Within r2SCAN+U, NiV2Te2O10 in P-1 is found to have a bulk modulus of 68 GPa. Within r2SCAN, ZrSrGeO5 in C2/c is found to have a depth of the self-trapped hole's level of 2.42 eV and a hole self-trapping energy of 0.945 eV. La3TeS2 in P-3m1 was studied in r2SCAN, where its net moment equals 0.0 μB/atom. Within HSE06, SmRbGeSe4 in P2_12_12_1 (remark: 4f levels left out) is found to have a calculated least direct gap of 2.54 eV. In experiments on it, the band gap is 2.2 eV. silver magnesium sulfide (AgMg15S16) in I4/mmm was studied in r2SCANh, where its largest atomic moment equals 0.26 μB and its magnetisation equals 0.00 T. lanthanum indium oxide (La3In5O12) in Ia-3d (ion: Ag, by: interstitial, directions: 1) was studied in r2SCAN (on a learned potential's structures, which DFT didn't relax again where its forces were small, with any size correction from that potential's own relaxations), where its migration barrier for interstitial Ag along the easiest path equals 0.463 eV. Within HSE06, 2H-AuAlO2 in P63/mmc is found to have a calculated band gap of 1.8 eV. ordered Mg0.9375Zn0.0625B9N in R3m was studied in r2SCAN, where its calculated band gap equals 1.8 eV. The (10-12) surface of Sc9In3N2 in P-3m1 was studied in r2SCAN+rVV10, where its surface energy equals 1.7 J/m2. Within r2SCAN, a (11-20)-oriented surface of yttrium copper telluride (YCuTe2) in P3m1 is found to have a surface energy of 0.5 J/m2. cubic ScB12 (face: (1 0 0)) was studied in r2SCAN, where its surface energy of the lowest termination of (100) equals 2.32 J/m² and its work function of the lowest termination of (100) equals 4.00 eV. Within r2SCAN, barium copper arsenide (Ba3Cu4As4) in Immm is found to have a calculated band gap of 0.0 eV. Within RPBE, a (10-10)-oriented surface of gold lead antimonide (Au2PbSb) in P-6m2 (remark: on the Sb side of (10−10), next to Sb) is found to have a barrier to splitting gaseous H2O in RPBE of 1.19 eV and a transition-state energy for splitting H2O in RPBE of 1.19 eV. Within HSE06, GaMg2SbN4 in Pc is found to have a calculated least direct gap of 2.94 eV, a density of 4.79 g/cm³ and an energy above competing phases of 15 meV/atom. A (111)-oriented surface of spiroffite-type Co2Te3O8 was studied in the study of adsorption in HSE06+D4 (starting from r2SCAN's structures), where its adsorption energy of CO by HSE06+D4 equals -0.68 eV, its adsorption energy of H2O by HSE06+D4 equals -0.92 eV and its adsorption energy of CO less that of H2O by HSE06+D4 equals 0.24 eV. The (101) surface of Ga5As3Te3 in Cm was studied in r2SCAN+rVV10, where its surface energy equals 0.7 J/m2. magnesium nickel sulfide (MgNi7S16) in R-3 was studied in r2SCAN, where its density equals 4.14 g/cm³, its energy above competing phases equals 12 meV/atom and its cohesive energy equals 3.90 eV/atom. A (100)-oriented surface of sodium manganese oxide (Na2MnO2) in C2/c was studied in r2SCAN, where its adsorption energy of whole CH4 in r2SCAN equals -0.09 eV. BeLiBO3 in P-1 was studied in r2SCAN+rVV10, where its electrons' distance to the next band at their edge equals 0.67 eV, its holes' least distance to the next band, among the states near their edge equals 0.13 eV, its hole mass in the lightest direction equals 2.67 mₑ, its hole mass in the heaviest direction equals 15.22 mₑ, its distance from the holes' edge to the other spin's equals 0.00 eV and its holes' distance to the next band at their edge equals 0.41 eV. Within RPBE, a (111)-oriented surface of manganese nickel arsenide (Mn3Ni12As) in Im-3m (slab: large) is found to have an adsorption energy of H by RPBE of -0.628 eV, an adsorption energy of CO by RPBE of -1.82 eV and an adsorption energy of H less that of CO by RPBE of 1.19 eV. Within r2SCAN, Th4GeSb3 in P2/c is found to have a volume of 31 Å³/atom. intermetallic CaMg4Au2 in P4_2/mnm was studied in r2SCAN, where its net moment equals 0.0 μB/atom. Within r2SCAN, hafnium tin carbide (Hf2Sn2C) in P-3m1 (remark: the magnetic order is undecided) is found to have a largest atomic moment of 0.06 μB, a magnetisation of 0.04 T, a size of the spin polarisation at Fermi level of 35 % and a lead of parallel spins over the best other order of 2 meV per magnetic atom. Within r2SCAN, In2Ba3O5Te in P4/mmm is found to have a bulk modulus of 77 GPa. Copper in an interstitial position (Cu_i) in alpha-quartz SiO2 in P3_221 was studied in r2SCAN, against HSE06's band edges, where its defect's donor level, below the conduction-band bottom equals 1.72 eV, its defect's acceptor level, above the valence-band top equals 6.06 eV and its defect's deepest level, from the nearer band edge equals 1.72 eV. intermetallic Fe5Ni in Cmmm was studied in r2SCAN, where its bulk modulus equals 187 GPa. cesium praseodymium fluoride (Cs2PrF5) in Pnma was studied in r2SCAN+rVV10, where its shear modulus equals 16 GPa and its Young's modulus equals 42 GPa. CuAlTe2 in I-42d was studied in r2SCAN, where its volume equals 27 Å³/atom. A (01-12)-oriented surface of intermetallic ErNb2Fe9 in R-3m was studied in r2SCAN, where its surface energy equals 2.4 J/m2. A (11-21)-oriented surface of intermetallic Sc3Pd2Hg3 in P-62m was studied in r2SCAN, where its surface energy equals 1.1 J/m2. Within a calculation of effective masses (r2SCAN on HSE06's structure, without spin-orbit coupling), AlMg2AsN4 in Pmn2_1 (remark: or more) is found to have a hole mass in the heaviest direction of 50 mₑ. scandium hafnium nitride (Sc2Hf2N3) in C2/m was studied in r2SCAN, where its elongation of the equilibrium shape equals 1.03, its flatness of the equilibrium shape equals 1.08, its share of the equilibrium shape on its main form of face equals 64 %, its mean surface energy of the equilibrium shape equals 1.63 J/m², its formation energy of a 5 nm particle equals -1.600 eV per atom and its sphericity of the equilibrium shape equals 0.83.